With GGA-PBE, we obtain for Mo₃Ni₂C (P4₁32, #213) an average volume per atom of 12.4 Å3/atom. Calculations on MgHgS₂ (R3m, #160) with LDA yield an average volume per atom of 23.3 Å3/atom. Calculations on TiZrMo₄N₆ (P3m1, #156) with MACE-MPA-0 (machine-learned potential) yield an E_form of -0.68 eV/atom. Experiment gives Ag2Te (P21/c) a Debye temperature of 150 K (α, monoclinic, 80 K). Calculations on monoclinic Ag₂Te with GGA-PBEsol yield a modulus of rigidity (Hill average) of 18.23 GPa, a VRH-averaged elastic modulus E of 50.37 GPa, a VRH Poisson's ratio of 0.381, a longitudinal wave velocity of the polycrystalline aggregate of 3.304 km s⁻¹, a polycrystalline shear wave velocity of 1.447 km s⁻¹ and a θD from elastic constants of 174.1 K. In experiments on SrZrO3 (Pnma), the volume is 13.79 Å³/atom (diffraction). With GGA-PBEsol, we obtain for tetragonal SrZrO₃ (I4/mcm, #140) an average volume per atom of 13.7 Å3/atom. Calculations on AlB5N4Sb2 (P3m1) with r2SCAN+rVV10 yield a crystallographic density Dx of 4.280 g/cm^3, a mean nearest-neighbor separation of 1.846 Å, a unit-cell edge length a of 2.797 Å, a c-axis length of 21.80 Å and an average distance from the Sb site to its 3 nearest neighbors of 2.456 Å. With GGA-PBEsol, we obtain for C14 HfAl₂ (-0.8% biaxial strain in the (0001) plane) a strain along the (0001) plane normal of 0.422 %. Measurements on SnSe2 (P-3m1) find a band gap of 1.0 eV (CdI2 type (C6), indirect). With PBE0, we obtain for 1T-SnSe2 (P-3m1) a theoretical energy band gap of 1.58 eV. Calculations on Ti4AlSiC2 (Pm) (at 20 GPa) with r²SCAN yield a theoretical energy band gap of 0.00 eV. Experimentally, unstrained InSe (R3m) has a band gap of 1.35 eV (at an unstated temperature, from exciton peaks in transmission). Calculations on InSe (R3m, #160) (+1.5% biaxial strain in the (0001) plane) with B3LYP yield a theoretical energy band gap of 0.94 eV. Calculations on Hf₂MoN₃ (P3̄m1, #164) (+2.4% biaxial strain in the (0001) plane) with r²SCAN yield a strain along the (0001) plane normal of -2.564 %. With HSEsol, we obtain for SrAl2TiO6 (I-42m) a theoretical minimum direct band gap of 3.107 eV.